compound; space group; functional; volume [Å³/atom]; observed
Co3V; No. 194; PBE0; 13; Co3V (P6/mmm): volume 11.21 Å³/atom (diffraction)
Zr5Ge3; No. 193; revPBE; 20; -
grossite Al4CaO7; -; RPBE; 13; volume 12.43 Å³/atom (diffraction)
Zn2P2S6; No. 12; r²SCAN-L; 21; -
Sn3Zr5; No. 193; r²SCAN+D3; 22; -
CsBiGeS4; P21/c; LAK; 31; volume 28.72 Å³/atom (153 K, diffraction)
chalcopyrite GaAgSe2; No. 122; vdW-DF2; 28; volume 24.26 Å³/atom (diffraction)
FeKO2; No. 61; RPBE; 17; volume 15.55 Å³/atom (diffraction)